Computed values

When the (010) surface of Rh2CoCu2Al5 (Amm2) (4.2 Å film) is calculated with EV93, the magnetic moment per atom is 0.01 Bohr magnetons per atom.

We ran HSE06 hybrid DFT on the (11-20) surface of CaZnPH (P63mc) (6.0 Å film) and found that its surface formation energy is 0.77 J/m².

When CaCu2As2 (P-3m1) is calculated with r2SCAN+SOC, the N(E) within ~0.2 eV of EF is 0.592 states/eV per atom.

When a neutral arsenic-on-gallium antisite (As_Ga) (site 2 of 2) in GaBAs2 (Fmm2) (32-atom cell, from the pure elements) is calculated with r2SCAN meta-GGA, the ΔEf is 2.12 eV.

We ran r2SCAN meta-GGA on CaMg2Pt (Pnma) and found that its N(E) within ~0.4 eV of EF is 0.458 states/eV per atom.

When LaFe2PN (Cmcm) is calculated with AM05, the calculated electronic band gap is 0.00 eV.

We ran HISS on MgZnO2(100) surface (P4/nmm) (4.5 Å film) and found that its calculated Eg (direct) is 2.164 eV. In experiments on MgZnO2 (alloy, P63mc), the band gap is 4.5 eV (film).

We ran r2SCAN+rVV10 on β-H2CoO2 and found that its N(E) within ~0.2 eV of EF is 1.021 states/eV per atom, its spin polarization near EF is -100 % and its highest spin moment of any atom is 2.706 Bohr magnetons.

When a neutral P vacancy in BaGeP2 (I-42d) (32-atom cell, from the pure elements) is calculated with DFT (PBEsol), the ΔEf is 1.01 eV.

When BaCuSe2 (P4/nmm) is calculated with MACE-MPA-0 (machine-learned potential) (remark: without LO-TO splitting), the highest-frequency Γ mode without LO–TO splitting is 195 cm^-1.

When the (10-10) surface of ZrCrGe (P-62m) (11.7 Å film) is calculated with HSE06 hybrid DFT (remark: doubtful), the work function is 3.70 eV.

When Ag4SiO4(001) surface (P42/n) (4.6 Å film) is calculated with SevenNet-l3i5 (machine-learned potential), the surface formation energy is 0.53 J/m².